| compound | space group | case | experiment | method | remark | highest Γ-point phonon frequency [cm^-1] |
|---|---|---|---|---|---|---|
| SiO2 | P6322, No. 182 | +1.12% shear strain between [11-20] and [1-100] | unstrained SiO2 (P42/mnm): highest zone-centre phonon = 966.2 cm⁻¹ (Raman) | r2SCAN meta-GGA | without LO-TO splitting | 1270 |
| VPbO2 | R-3m, No. 166 | - | - | HISS | without LO-TO splitting | 611 |
| Rb2HgGeSe4 | I-42m, No. 121 | - | - | PET-OMat-S (machine-learned potential) | without LO-TO splitting | 254 |
| SrBi2O4 | C2/m, No. 12 | -2% uniaxial strain along [001] | - | r2SCAN+D3(BJ) | without LO-TO splitting | 679 |